DFT results

With PET-MAD-S 1.6+D3(BJ) (machine-learned potential), we obtain for Sc4AlN5 [C2/m] an average volume per atom of 10.6 A^3/atom. In experiments on Ba5In4S7Te4 (Imm2), a = 4.376, b = 39.11, c = 7.345 Å (293 K, diffraction, on the paper's own axes). With PBEsol, we obtain for Ba5In4S7Te4 [Imm2] (-1% equibiaxial strain in (001)) a lattice parameter along the a axis of 4.314 angstrom, a cell parameter along the b axis of 38.32 angstrom, a c of 7.356 angstrom, a D_calc of 5.137 g/cc, an average distance from each atom to its closest neighbor of 2.692 angstrom and a shortest bond length from In to its first coordination sphere of 2.431 angstrom. Calculations on Y2PtSnO6 [R-3] with PBEsol yield a D_calc of 7.153 g/cc, an average distance from each atom to its closest neighbor of 2.132 angstrom, a lattice parameter along the a axis of 5.679 angstrom, a c of 14.65 angstrom and an average distance from the Y site to its 3 nearest neighbors of 2.208 angstrom. Calculations on HfNiGeSi [Pm] (+2.4% biaxial strain in the (001) plane, other dimensions held) with SCAN yield a near-Fermi-level density of states (DOS, window half-width ≈ 0.2 eV) of 0.510 states/eV per atom. With r2SCAN, we obtain for HgZn2SeTe2 [P3m1] (+3% equibiaxial strain in (10-10)) a c of 10.91 angstrom, a D_calc of 6.181 g/cc, an average distance from each atom to its closest neighbor of 2.607 angstrom, a shortest bond length from Hg to its first coordination sphere of 2.707 angstrom, a longest Hg–X distance (X = first-shell neighbor) of 2.865 angstrom and a strain along the (10-10) plane normal of -2.467 %. Calculations on Au4InSb [F-43m] (at 8 GPa) with SCAN yield an average volume per atom of 18.9 A^3/atom. Calculations on KAlHf2O6 [Amm2] with PBEsol yield a D_calc of 4.857 g/cc, an average distance from each atom to its closest neighbor of 1.958 angstrom, a lattice parameter along the a axis of 7.206 angstrom, a cell parameter along the b axis of 5.669 angstrom, a c of 8.687 angstrom and an average distance from the Hf site to its 4 nearest neighbors of 1.960 angstrom. Calculations on Pb3MgO4 [P4/mmm] with PBEsol (remark: without LO-TO splitting) yield a top zone-centre optical mode of 580 cm^-1.